DFT results

Compound  Symmetry  Case  Method  Remark  Result  experiment
LiAg2Al  Fm-3m  -  DFT (PBEsol)  -  a-axis lattice constant 6.235 Å; calculated density 6.843 g/cm^3; mean nearest-neighbor separation 2.700 Å  a = 6.316 Å (diffraction)
cubic LaZn  Pm-3m  biaxially strained by -1.5% in the (110) plane  DFT (PBEsol)  -  density of states within about 0.2 eV of the Fermi energy 0.989 states/eV per atom; average electron speed at the Fermi level 4.504 10⁵ m/s; intraband plasma frequency ωp (isotropic average) 5.220 eV; direction-averaged resistivity scaling figure of merit (ρ0λ) 10.30 10⁻¹⁶ Ω m²; energy relative to the unstrained structure 3.966 meV per atom; average of the two in-plane principal stresses (tension taken as positive) -1.735 GPa  -
L12 trinickel silicide  -  +1.6% uniaxial deformation along [111], cell otherwise fixed  DFT (PBE)  doubtful  density of states within about 0.2 eV of the Fermi energy 0.486 states/eV per atom  -
hexagonal ReC2  P63/mmc  cell parameters taken from ReB2  r²SCAN+SOC  -  density of states within about 0.2 eV of the Fermi energy 0.530 states/eV per atom  -
cubic LiPd2Pb  Fm-3m  -  DFT (PBEsol)  -  minimum optical phonon frequency ω_min at the Γ point (imaginary modes negative) 104.9 cm-1  -
hexagonal BaScGeH  P-6m2  -  DFT (LDA)  -  minimum optical phonon frequency ω_min at the Γ point (imaginary modes negative) 105.0 cm-1  -
L11 NiCu  -  -  DFT (PBEsol)  -  density of states within about 0.2 eV of the Fermi energy 0.852 states/eV per atom; average electron speed at the Fermi level 3.478 10⁵ m/s; Hill shear modulus 82.78 GPa; Hill Young's modulus EH 218.1 GPa; elastic stiffness constant C11 345.2 GPa; elastic stiffness constant C12 138.5 GPa  Cu0.5Ni0.5 (alloy, Fm-3m): Young's modulus = 200 GPa (film, homogeneous annealed foil, (111) texture, in-plane, microtensile test)
cubic cadmium(II) oxide  Fm-3m  -  DFT (PBEsol)  -  polycrystalline P-wave velocity 5.087 km/s; shear sound speed (polycrystalline) 2.450 km/s; θD from the mean sound velocity 348.4 K  Debye temperature = 415 K (cubic)
Nb2AlC MAX phase  -  uniaxial strain ∥ [0001]: +2.4%  DFT (PBEsol)  -  a-axis lattice constant 3.071 Å; lattice constant c 14.18 Å; calculated density 6.446 g/cm^3; mean nearest-neighbor separation 2.353 Å; shortest C nearest-neighbour distance 2.171 Å; first-shell C bond distance (max.) 2.171 Å  unstrained Nb2AlC (P63/mmc): a = 3.107, c = 13.888 Å (polycrystal, aluminium-poor samples), density = 6.34 g/cm³ (polycrystal)
hexagonal NaSrP  P-62m  -  PET-MAD-S 1.6 (machine-learned potential)  -  volume 25 Å3/atom  -
tetragonal Zn2TeS  P-4m2  -  DFT (PBEsol)  -  calculated density 5.162 g/cm^3; mean nearest-neighbor separation 2.428 Å; average nearest-neighbor distance around Te (CN = 4) 2.584 Å; average nearest-neighbor distance around S (CN = 4) 2.376 Å  -
hcp ruthenium metal  -  6 GPa  DFT (PBEsol)  -  bulk modulus 380 GPa  Ru (hexagonal, P63/mmc) at ambient pressure: bulk modulus = 321 GPa